orthorhombic indium gallium aluminum antimonide (In2GaAlSb4) [Pmm2, orthorhombic]; RPBE; theoretical VBM–CBM gap 0.00 eV
trigonal aluminum indium nitride (AlIn5N6) [P31m, trigonal]; DFT-LDA; theoretical VBM–CBM gap 0.20 eV
monoclinic BaCClNS [P21/m, monoclinic]; optB88-vdW; theoretical VBM–CBM gap 4.02 eV
cubic tin germanide (Sn3Ge5) [P-43m, cubic]; r²SCAN; theoretical VBM–CBM gap 0.00 eV
2H-MoTe2; HSE06@PBE; theoretical VBM–CBM gap 1.06 eV; vs experimental value: band gap 1.0 eV (single crystal, resistivity versus temperature)
rhombohedral intermetallic MgSnBi2 [R3m, rhombohedral]; GGA-PBE; theoretical VBM–CBM gap 0.00 eV
CuCrS2 [R3m], (11-20) surface, 5.2 Å film; GGA-PBE; theoretical VBM–CBM gap 0.00 eV; vs experimental value: CuCrS2 (R3m): band gap 0.83 eV (nanostructure, UV-vis-NIR absorption)
baddeleyite-type HfO2(010) surface, film thickness 7.7 Å; HSE06@PBE; theoretical VBM–CBM gap 3.35 eV; vs experimental value: bulk HfO2 (monoclinic, P21/c): band gap 6.0 eV (approximate)
cubic magnesium phosphide (Mg3P2) [Pn-3m, cubic], (111) facet, film thickness 10.4 Å; HSE06@PBE; theoretical VBM–CBM gap 2.06 eV; vs experimental value: bulk Mg3P2 (Ia-3): band gap 1.6 eV (approximate value)
rhombohedral AsBrMo [R3m, rhombohedral], nanosheet, number of layers: 1; rev-vdW-DF2; theoretical VBM–CBM gap 0.70 eV
MgS, (001) film, about 10 Å thick, with Mn for the outermost Mg; GGA-PBEsol; theoretical VBM–CBM gap 0.00 eV
AlInPAs [Pm]; PBE0; theoretical VBM–CBM gap 2.56 eV